Sr3Pt4In2 (C2/m) was studied in DFT (r2SCAN), where its volume equals 24.8 Å³ per atom.
Within r²SCAN+rVV10, KMnP (P4/nmm) is found to have a volume of 22.3 Å³ per atom. Experimentally, KMnP (P4/nmm) has a volume of 23.36 Å³/atom (diffraction).
Within r²SCAN+rVV10, Ac4ThP5 (I4/m) is found to have a volume of 29.6 Å³ per atom.
Within r²SCAN+rVV10, AgHgBr6 (P-1) is found to have a volume of 31.6 Å³ per atom.
Within DFT (r2SCAN), Ti3Pd2Pt (P4/mmm) is found to have a volume of 15.4 Å³ per atom.
BiCu2O3 (P2_1/c) was studied in DFT (r2SCAN), where its volume equals 13.6 Å³ per atom.
LiAg3Cl6 (Cmmm) was studied in DFT (r2SCAN), where its volume equals 24.1 Å³ per atom.
Within r²SCAN+U, MnPaPu2O8 (Cmm2) is found to have a volume of 14.6 Å³ per atom.
Ba4CdRu3O12 (C2/m) was studied in DFT (r2SCAN), where its volume equals 14.6 Å³ per atom.
Within DFT (r2SCAN), Sc4Ta2In3N3 (C2/c) is found to have a volume of 16.3 Å³ per atom.
Within DFT (r2SCAN), LiAg3F4 (Pmn2_1) is found to have a volume of 14.9 Å³ per atom.
Mg5Pd2Sn2 (Cmce) was studied in DFT (r2SCAN), where its volume equals 20.9 Å³ per atom.